Calculated properties

1. tetragonal BaAg2SiSe4 [I-42m]: HSE06 hybrid DFT calculated E_g (direct) 1.94 eV, bandgap calculated with spin–orbit coupling (SOC) 1.24 eV [experimental value: band gap 1.83 eV (tetragonal)]
2. rhombohedral CdZn3SeS3 [R3m]: HSEsol calculated E_g (direct) 2.54 eV, density 4.72 g cm⁻³, ΔE vs. competing phases 37 meV per atom
3. monoclinic MgZn3As4 [P21]: HSE06 hybrid DFT calculated E_g (direct) 1.14 eV, bandgap calculated with spin–orbit coupling (SOC) 0.85 eV
4. tetragonal ScTaO4 [I41md]: r2SCAN meta-GGA calculated E_g (direct) 4.02 eV
5. orthorhombic Ca(N3)2 [Fddd]: HSE06 hybrid DFT calculated E_g (direct) 4.77 eV
6. Li2CrO4 [R-3]: r2SCAN+U calculated E_g (direct) 3.26 eV
7. tetragonal Rb3Mg2Cl7 [I4/mmm]: HSE06 hybrid DFT calculated E_g (direct) 6.48 eV
8. hexagonal Al5C3N [P63/mmc]: HSE06 hybrid DFT calculated E_g (direct) 3.07 eV
9. monoclinic La2ScAlO6 [P21/c]: HSE06 hybrid DFT calculated E_g (direct) 5.93 eV
10. monoclinic HfV2O7 [P21/c]: HSE06 hybrid DFT calculated E_g (direct) 4.15 eV
11. rhombohedral Mn3WO6 [R-3]: HSE06 hybrid DFT calculated E_g (direct) 2.75 eV
12. rhombohedral CaPoO3 [R-3]: PBE0 calculated E_g (direct) 4.85 eV, density 6.33 g cm⁻³, ΔE vs. competing phases -16 meV per atom
13. monoclinic Na11Nb4O16 [C2/m]: HSE06 hybrid DFT calculated E_g (direct) 0.29 eV
14. tetragonal Sr2CaSiO5 [P4/ncc]: HSE06 hybrid DFT calculated E_g (direct) 5.48 eV, bandgap calculated with spin–orbit coupling (SOC) 5.47 eV
15. Cs6SbTe5O11F7 [P-1]: HSE06 hybrid DFT calculated E_g (direct) 5.01 eV, bandgap calculated with spin–orbit coupling (SOC) 4.98 eV
16. tetragonal Ba2MnWO8 [I-4]: HSE06 hybrid DFT calculated E_g (direct) 2.16 eV
17. cubic perovskite BaTiO3: HSE06 hybrid DFT calculated E_g (direct) 3.30 eV, bandgap calculated with spin–orbit coupling (SOC) 3.20 eV [experimental value: band gap 3.41 eV (thermal gap from high-temperature equilibrium conductivity (above 600 C), conductivity minimum vs PO2)]
18. orthorhombic MgZn4O5 [Pna21]: HSE06 hybrid DFT calculated E_g (direct) 2.97 eV [experimental value: Zn0.8Mg0.2O (alloy, Fm-3m): smallest direct gap 4.73 eV (film, abstract says band gap)]
19. trigonal Ta3TeBr7 [P3m1]: HSE06 hybrid DFT calculated E_g (direct) 1.44 eV, bandgap calculated with spin–orbit coupling (SOC) 1.44 eV
20. hexagonal LaInS2 [P63/mmc]: HSE06 hybrid DFT calculated E_g (direct) 2.40 eV
21. triclinic Ca2Pb2Mg2WTeO12 [P1]: HSE06 hybrid DFT calculated E_g (direct) 4.06 eV
22. rhombohedral K4BeP2 [R-3m]: HSE06 hybrid DFT calculated E_g (direct) 1.86 eV
23. orthorhombic Zn2SnGeN4 [Pmn21]: r2SCAN+rVV10 calculated E_g (direct) 1.01 eV
24. triclinic N2H8ThW6S20Br8Cl6 [P-1]: HSE06+D3 calculated E_g (direct) 3.03 eV, bandgap calculated with spin–orbit coupling (SOC) 2.97 eV, density 4.34 g cm⁻³, ΔE vs. competing phases 103 meV per atom
25. monoclinic Sc4Zr9S24 [C2/m]: r2SCAN meta-GGA calculated E_g (direct) 1.12 eV
26. CaScAl3O7 [P21/c]: HSE06 hybrid DFT calculated E_g (direct) 5.84 eV, density 2.84 g cm⁻³, ΔE vs. competing phases 43 meV per atom
27. monoclinic CrWO6 [C2/m]: HSE06 hybrid DFT calculated E_g (direct) 2.17 eV, bandgap calculated with spin–orbit coupling (SOC) 2.14 eV
28. stishovite (SiO2) [P42/mnm]: HSE06 hybrid DFT calculated E_g (direct) 7.66 eV [experimental value: optical gap 8.75 eV (single crystal, 290 K, optical absorption threshold)]
29. orthorhombic Sr2LaAlO5 [Ima2]: HSE06 hybrid DFT calculated E_g (direct) 5.53 eV
30. rhombohedral NaBaZrSbO6 [R3]: HSE06 hybrid DFT calculated E_g (direct) 5.17 eV
31. tetragonal LaTh2NbO8 [I-42m]: HSE06 hybrid DFT calculated E_g (direct) 5.41 eV
32. orthorhombic WMoO6 [Pnma]: HSE06 hybrid DFT calculated E_g (direct) 3.60 eV, density 5.48 g cm⁻³, ΔE vs. competing phases 28 meV per atom